Calculated properties

La2In in Pnma by SevenNet-0 (machine-learned potential) => volume 33 Å³ per atom
V4Fe4Ir5 in I4/m by SevenNet-l3i5 (machine-learned potential) => volume 13 Å³ per atom
Cs2AgAuCl4F2 in Fmmm by SevenNet-l3i5+D3(BJ) (machine-learned potential) => volume 27 Å³ per atom
TaAu4 in I4/mmm by PBEsol (remark: doubtful: it relaxed to a cell whose proportions differ from the given one's by over 8%) => volume 17 Å³ per atom
V8W in I4/mmm by r2SCAN => volume 14 Å³ per atom
Mo3WCr9 in R3m by PET-OMat-S (machine-learned potential) => volume 13 Å³ per atom
BaPd2GeAs in I4/mmm by PET-OMAD-S (machine-learned potential) => volume 20 Å³ per atom
Ti2Pt3Cu3 in R32 by PET-OMat-S (machine-learned potential) => volume 15 Å³ per atom
In2Au6SnSb in Pmm2 by r2SCAN => volume 21 Å³ per atom
Sc2Ag2Al in Cmmm by PBEsol => volume 19 Å³ per atom
SrTiO3 in R-3 by r2SCAN => volume 13 Å³ per atom; vs experiment: SrTiO3 (Pm-3m): volume 11.85 Å³/atom (diffraction)
Ba2LuScAu2Te6 in C2/m by optPBE-vdW => volume 32 Å³ per atom
Ta2CrS6 in C2/m by rVV10 => volume 20 Å³ per atom
MnCrFe4Pt2Pd4 in P-1 by PBEsol => volume 14 Å³ per atom
La3Ta2N6 in I4/mmm by PET-MAD-S 1.6 (machine-learned potential) => volume 15 Å³ per atom; vs experiment: volume 15.38 Å³/atom (293 K, diffraction)
Fe3Co3Pt2 in Fmmm by r2SCAN (remark: doubtful: it relaxed to a cell whose proportions differ from the given one's by over 8%) => volume 13 Å³ per atom
CaSn2Ge2O9 in C2 by rigid-ion Morse (force field) (remark: doubtful: it relaxed to a cell whose proportions differ from the given one's by over 8%) => volume 15 Å³ per atom
SrYAu2Zn2 in P-3m1 by PET-OMAD-S (machine-learned potential) => volume 22 Å³ per atom
IrGe in Pnma by PBEsol => volume 15 Å³ per atom; vs experiment: volume 15.37 Å³/atom (diffraction)
PbZrO3 in R-3 by HSE06 (remark: doubtful: it relaxed to a cell whose proportions differ from the given one's by over 8%) => volume 19 Å³ per atom; vs experiment: PbZrO3 (Pbam): volume 14.27 Å³/atom (100 K, diffraction)
NaHoS2 in R-3m by r2SCAN (remark: not the ground state) => volume 22 Å³ per atom; vs experiment: volume 22.39 Å³/atom (293 K, diffraction)
Y4CNS2 in P2/m by HISS => volume 18 Å³ per atom
Rh2Al2Ge in P-3m1 by PBEsol => volume 15 Å³ per atom
MgHg2SSe2 in Cmc2_1 by r2SCAN => volume 27 Å³ per atom